Computed values

With HSE06@PBE, we obtain for the barium lead hafnium oxide BaPbHf2O6 (P4/mmm) (biaxial ε∥ = -0.8%, (001) plane) a theoretical Eg (direct) of 4.834 eV.
Calculations on the scandium aluminum indium nitride Sc4AlInN6 (C2) with HSE03 yield a theoretical Eg (direct) of 2.716 eV.
With LDA, we obtain for a two-dimensional (2D) nanosheet of cadmium mercury bromide CdHgBr4 a theoretical Eg (direct) of 2.136 eV.
Calculations on AlPO4 (I-4) with LDA yield a theoretical Eg (direct) of 5.760 eV.
With HSE, we obtain for CuInC2O6 (R-3) a theoretical Eg (direct) of 2.094 eV.
With HSE06@PBE, we obtain for Al4B3P7 (Cm) (+0.5% biaxial strain in the (001) plane) a theoretical Eg (direct) of 1.724 eV.
Calculations on AgH (P63mc) with GW (G0W0 from LDA) yield a theoretical Eg (direct) of 2.631 eV.
Calculations on the magnesium zinc oxide MgZn4O5 (Cm) (biaxial ε∥ = -0.5%, (100) plane) with GGA-PBEsol yield a theoretical Eg (direct) of 1.030 eV. As measured, Zn0.8Mg0.2O (alloy, Fm-3m) has a smallest direct gap of 4.73 eV (film, abstract says band gap).